First-principles data

- Ga₅AlN₅P in P3m1, #156, point defect O(N) (site 1 of 5), with 20% oxygen: PBEsol+D3(BJ) electronic DOS in a window of about ±0.4 eV centered on the Fermi energy 0.141 states/eV per atom
- GaAlN₂ in R3̄m, #166: PBE V/N 9.1 Å³/atom
- Ag₃Al₄ in C2/m, #12: EAM (force field) (remark: doubtful: it relaxed to a cell whose proportions differ from the given one's by over 8%) V/N 16.7 Å³/atom
- HfS₂ in I4̄2d, #122, (110) facet, 7.8 Å thick film: PBE0@PBE (remark: doubtful: the cells may differ in a second way, such as a distortion that only some of them made, so their differences needn't come from the stated change) computed VBM–CBM gap 3.55 eV; vs experiment: bulk HfS2 (1T octahedral layered, P-3m1): band gap 1.96 eV
- fluorite-type PtGa2 in Fm-3m, Pb substituting for Pt, 1 in 8: LDA (remark: doubtful: it includes the strain energy of another functional's geometry) substitutional energy 2.19 eV
- white tin (Sn), (100) facet, 14.5 Å thick film: PBE+SOC E_vac − EF 3.96 eV; vs experiment: work function 4.4 eV ((100) face)
- LiZnP, (110)-cut slab, around 14 angstroms thick, outermost lithium swapped out for indium: PBE+D3(BJ) electron affinity χ 3.04 eV
- W₃MoS₄Se₄ in P6̄m2, #187: PBE+D3(BJ) length of lattice vector a 3.213 Å, c lattice constant 24.85 Å